| crystal | symmetry | case | observed | functional | remark | result |
|---|---|---|---|---|---|---|
| Hf₃Nb₂Sb₃ | P4/mmm, tetragonal | - | - | r2SCAN meta-GGA | - | net magnetic moment μ 0.00 Bohr magnetons per atom |
| La₂Ga₂I | P6₃/mmc, hexagonal | - | - | r2SCAN+rVV10 | - | ΔE_f -1.09 eV atom⁻¹ |
| Ba2PaSb3 | C2/m | - | - | HSE06 hybrid DFT | - | calculated energy band gap 0.97 eV |
| PbBi₂V₂MoO₁₂ | P-4, tetragonal | - | - | r2SCAN meta-GGA | - | net magnetic moment μ 0.00 Bohr magnetons per atom |
| Nd₂NiGe₃ | Imm2, orthorhombic | - | - | r2SCAN meta-GGA | 4f moments left out | net magnetic moment μ 0.00 Bohr magnetons per atom |
| ordered Cd₀.₇₅Zn₀.₂₅P₂ | P2₁, monoclinic | - | - | DD-r2SCANH with spin-orbit coupling | - | excess of the smallest direct bandgap over the fundamental bandgap at the DD-r2SCANH level 0.19 eV |
| AgIn17Sb6S36 | Pm | - | - | HSEsol | - | net magnetic moment μ 0.00 Bohr magnetons per atom |
| ZnI2 | I41/acd | - | - | r2SCAN+rVV10 | - | volume 36.4 Å^3/atom |
| IrSiS | P2₁/c, monoclinic | carriers: holes | - | HSE06 without spin-orbit coupling, at 300 K | - | HSE06 hole DOS effective mass without spin-orbit coupling 1.00 m0 |
| Ti₅N₄ | P-3m1, trigonal | (10-13) slab | - | r2SCAN meta-GGA | - | surface energy σ 1.64 J/m^2 |
| SmRu₂Si₂ | Pnma, orthorhombic | (102) slab | - | r2SCAN meta-GGA | - | electron work function 3.47 eV |
| PbI2 | Pnnm | - | PbI2 (hexagonal, P-3m1): band gap 2.3 eV (300 K, direct) | HSE06 hybrid DFT | - | calculated energy band gap 2.65 eV |
| TiNb₂Co₂NiSi₃ | P2₁/c, monoclinic | (110) slab, NM calculation | - | r2SCAN meta-GGA | - | electron work function 4.35 eV |
| Ca₃Cu₂O₄Cl₂ | I4/mmm, tetragonal | - | - | r2SCAN+rVV10 | - | Wulff-averaged surface energy 0.52 J/m^2; relative area of the most exposed facet family in the Wulff construction 68 %; flatness of the crystal's equilibrium form 4.2; elongation of the equilibrium morphology 1; equilibrium morphology sphericity 0.66; 5 nm particle formation energy -2.206 eV atom⁻¹ |
| LaNiO₃ | Pbcm, orthorhombic | - | LaNiO3 (R-3c): volume 11.30 Å³/atom (diffraction) | r2SCAN meta-GGA | - | volume 13.9 Å^3/atom |
| Zn₃SnO₂F₆ | P2/m, monoclinic | - | - | r2SCAN+rVV10 | - | calculated min. direct gap 3.45 eV |
| ordered Cd₀.₂₅Zn₁.₇₅As₂O₇ | P1, triclinic | - | - | DFT (PBEsol) | - | net magnetic moment μ 0.00 Bohr magnetons per atom |
| Nd2Cu2O5 | Pbam | - | - | HSE06 hybrid DFT | 4f levels left out | calculated min. direct gap 3.34 eV |
| ZnSO₄ | P2₁2₁2₁, orthorhombic | - | - | derived from a search for surface states (r2SCAN) | - | surface band gap as a percentage of the bulk gap at the semi-local level 89 % |
| C11b NbSi₂ | - | - | NbSi2 (C40, P6222): density 5.66 g/cm³ | r2SCAN meta-GGA | - | density 5.63 g/cc; decomposition energy ΔE_d (compound minus competing phases) 116 meV atom⁻¹; atomisation energy per atom 5.68 eV atom⁻¹; DOS(E_F) 0.28 per eV per atom |
| RbMgBi | P4/nmm, tetragonal | - | - | r2SCAN+rVV10 | - | bulk modulus K 22 GPa |
| Ta₃C₂N | P6₃/mmc, hexagonal | (10-11) slab | - | r2SCAN meta-GGA | - | surface energy σ 2.69 J/m^2 |
| Ca₂CuAlO₃S | P4/nmm, tetragonal | gap: HSE06, wavelength: 589, thickness: 500 | - | r2SCAN with independent particles and HSE06's gap, at 589 nm | - | sub-direct-gap refractive index n(589 nm) 2.21; double refraction at 589 nm (if that is longer than the direct-gap wavelength) 0.040 |
| RbGaPo2 | I4/mcm | elements: metals | - | r2SCAN meta-GGA | - | ΔE for the lowest-energy site swap of two unlike atoms 3.13 eV |